Computed values

We ran PBE+D3(BJ) on MoSSe (P-6m2) and found that its cell volume per atom is 18.4 Å3/atom.

When SbBP2 (P3m1) is calculated with PET-OMat-S (machine-learned potential), the c11 is 139.6 GPa, the c12 is 21.58 GPa, the c13 is -6.02 GPa, the c33 is 60.23 GPa and the c44 is -4.41 GPa.

We ran DFT (PBE) on HgMoNSb (P3m1) and found that its crystallographic density Dx is 6.105 g/cm³, its mean distance to the closest neighbouring atom is 2.251 angstrom, its lattice parameter along the a axis is 4.814 angstrom, its length of lattice vector c is 5.860 angstrom and its average distance from the Mo site to its first coordination shell is 1.654 angstrom.

We ran DFT (PBE) on silicon carbide (Pmm2) (+1.2% biaxial strain parallel to (010)) and found that its cell volume per atom is 10.9 Å3/atom. Experimentally, unstrained SiC (R3m) has a volume of 10.35 Å³/atom (diffraction).

We ran MACE-MPA-0 (machine-learned potential) on WVSe4 (Cmmm) and found that its frequency of the lowest Γ-point optical mode (negative values denote imaginary frequencies) is 22.35 1/cm.

We ran PET-OMat-S (machine-learned potential) on copper gallium oxide (Pna21) (-0.5% biaxial strain parallel to (100)) (remark: without LO-TO splitting) and found that its highest Γ-point phonon frequency is 657 1/cm. When unstrained CuGaO2 (rhombohedral delafossite, R-3m) is measured, the highest zone-centre phonon is 729 cm⁻¹ (Raman spectroscopy).

We ran PET-OMAD-S (machine-learned potential) on YScGa4Al2N8 (I-4m2) and found that its cell volume per atom is 12.2 Å3/atom.

When Nb7MoN8 (Pmm2) (+1.6% biaxial strain parallel to (010)) is calculated with DFT (r2SCAN), the cell volume per atom is 10.8 Å3/atom.

When SiGeC14 (Imm2) is calculated with HSE06@PBE, the calculated direct gap Eg,dir is 2.537 eV.

We ran MACE-MPA-0 (machine-learned potential) on Zr4IrCu3 (P4/mmm) and found that its c44 is 45.89 GPa.

When Hg3Zn3STe5 (P3m1) is calculated with Stillinger-Weber (force field), the Hill shear modulus is 16.20 GPa, the Young's modulus E in the Hill approximation is 43.73 GPa, the c11 is 66.67 GPa, the c12 is 37.87 GPa, the c13 is 36.70 GPa and the c33 is 81.35 GPa.

We ran rigid-ion Morse (force field) on CaSrSn2O6 (I-42m) (remark: without LO-TO splitting) and found that its highest Γ-point phonon frequency is 862 1/cm.

We ran SevenNet-l3i5 (machine-learned potential) on MnFeGe4 (I422) (+1% biaxial strain in the (100) plane) and found that its cell volume per atom is 14.7 Å3/atom.

When YIn2AlO6 (R3) is calculated with DFT (r2SCAN), the cell volume per atom is 12.0 Å3/atom.

We ran MACE-MPA-0 (machine-learned potential) on Ru2Co2NiSi10 (Cm) and found that its frequency of the lowest Γ-point optical mode (negative values denote imaginary frequencies) is 69.40 1/cm.

We ran DFT-LDA on Cd4Se3S (Pm-3m) (+2% biaxial strain in the (001) plane) (remark: doubtful) and found that its N(E) within ~0.2 eV of EF is 0.191 states/eV per atom.